First-principles data

- Ge2STe (R3m, no. 160), +1% biaxial strain in the (10-10) plane: GGA-PBE elastic strain energy 0.858 meV per atom, mean in-plane stress σ_∥ (positive = tensile) 0.550 GPa
- Al3GaAs3Sb (R3m, no. 160): HSE theoretical bandgap 1.03 eV
- In2Cu (Amm2, no. 38), at 1.5 GPa: LDA D(E) averaged from about 0.2 eV below to about 0.2 eV above E_F 0.379 states/eV per atom
- CuC2N2Se2, sheet, on the lattice of CuC2N2S2: LDA mean NN distance 1.434 Å, thickness d from the bottommost to the topmost atom 3.652 Å, average Se-site bond length (first coordination sphere) 1.765 Å
- orthorhombic iron ditelluride: r²SCAN volume 21.1 Å^3/atom; vs experiment: volume 21.44 Å³/atom (diffraction)
- WNb (I4_1/amd, no. 141), -1% biaxial strain in the (110) plane: GGA-PBE perpendicular strain ε_⊥ along the (110) normal 1.154 %
- Mo3WS8 (Imm2), +1.5% biaxial strain in the (010) plane: PBE+D3(BJ) volume 17.7 Å^3/atom
- K3NaTe2O8 (P-3m1): GGA-PBEsol (remark: doubtful) hole effective mass (harmonic mean over directions) 2.968 m_e
- LaYAl2O6 (P4/mmm), +3% biaxial strain in the (001) plane, other dimensions held: PW91 theoretical bandgap 2.81 eV
- In3GaO6 (Pm, no. 6), +1% uniaxial strain along [100]: HSE06@PBE theoretical bandgap 2.38 eV
- MgPb2Se3 (P-3m1, no. 164): PET-MAD-S 1.6 (machine-learned potential) enthalpy of formation -0.91 eV per atom
- PbGeSi14 (P-42m), -0.8% uniaxial strain along [001]: GFN1-xTB (tight binding) theoretical bandgap 0.00 eV
- NbTi4CrN6 (P-3m1, no. 164): HSEsol maximum atom-resolved spin moment 2.613 Bohr magnetons
- NbPt2S2Te4 (P3m1), +1% biaxial strain in the (0001) plane: r²SCAN theoretical bandgap 0.00 eV
- Al2GaScN4 (P-42m, no. 111): LAK effective mass of electrons 0.48 m_e
- CoRu (Cmme): LAK D(E) averaged from about 0.2 eV below to about 0.2 eV above E_F 1.005 states/eV per atom, average Fermi velocity 4.256 10⁵ m/s, spin polarization near the Fermi level -27.13 %, maximum atom-resolved spin moment 2.157 Bohr magnetons